Calculated properties

NaV₂O₅ (C2/m, monoclinic) by DFT (r2SCAN) → bulk modulus K 56 GPa
Zr3N4 (C2/c) by DFT (r2SCAN) → volume per atom 13.6 Å³/atom; vs expt.: Zr3N4 (I-43d): volume = 10.94 Å³/atom (diffraction)
CsSnSe₂S (P1̄, triclinic) by r2SCAN+rVV10 → volumetric mass density 4.60 g/cm^3, energy above the lowest-energy combination of other phases -8 meV/atom, cohesive energy Ec 3.39 eV per atom
Ga₅V₅O₂₀·H₂O (P1, triclinic) by DFT (r2SCAN) → modulus of rigidity 14 GPa, E 33 GPa